Task: estimate the GAM result for HgWN2 (No. 194).
Answer: volume 14.0 Å³/atom

Task: estimate the LDA result for Li2MgGeTe4 (No. 82).
Answer: volume 29.8 Å³/atom

Q: What does LDA (VWN) give for TaFePtPd (I-4m2)?
A: The density of states within about 0.2 eV of the Fermi level is 1.200 states/eV per atom, the mean Fermi velocity is 2.217 10⁵ m/s, the spin polarisation near the Fermi level is -70.98 % and the largest spin moment on one atom is 2.032 μB.

Q: What does r²SCAN give for Pt2Mo-type VNi2 (+1.6% biaxial strain in the (010) plane, other dimensions held)?
A: The density of states within about 0.2 eV of the Fermi level is 0.861 states/eV per atom, the mean Fermi velocity is 3.430 10⁵ m/s, the energy relative to the unstrained cell is 8.292 meV/atom and the mean in-plane stress, positive in tension is 7.117 GPa.

Task: estimate the r²SCAN result for RbSnAs (No. 160).
Answer: mean electron mass 0.10 m_e

Q: What does MS2 give for BaAuGa2Si (No. 107)?
A: The density of states within about 0.2 eV of the Fermi level is 0.406 states/eV per atom.

Task: estimate the PET-OMat-S (machine-learned potential) result for SrCaMgPAs (No. 36).
Answer: volume 26.3 Å³/atom

Task: estimate the r²SCAN result for Ti4CoNi7 (No. 10) (remark: doubtful: the cell and its end members may not have kept one structure).
Answer: energy of mixing from TiCo2 and TiNi2 in the Fd-3m structure -3.166 meV/atom

Q: What does HSE06 give for Hf2CoN (Cmcm) (-2.4% uniaxial strain along [010])?
A: The density of states within about 0.2 eV of the Fermi level is 0.339 states/eV per atom, the energy relative to the unstrained cell is 6.647 meV/atom and the uniaxial stress, positive in tension is -6.650 GPa.

Q: What does HISS give for NaMnO2 (P2/c)?
A: The largest spin moment on one atom is 3.478 μB.
When NaMnO2 (C2/m) is measured, the ordered moment is 2.92 μB (for Mn, neutron powder diffraction).

Q: What does PBEsol give for scheelite LuVO4 (+1.5% shear strain between [100] and [001])?
A: The calculated band gap is 2.55 eV.
As measured, unstrained LuVO4 (I41/amd) has a band gap of 3.8 eV (single crystal).

Q: What does PET-MAD-S 1.6 (machine-learned potential) give for Mo3PtGeSi3 (No. 99)?
A: The elastic constant C44 is 65.68 GPa, the Poisson's ratio (Hill average) is 0.359, the longitudinal speed of sound in a polycrystal is 5.514 km/s, the transverse speed of sound in a polycrystal is 2.588 km/s and the elastic Debye temperature is 359.1 K.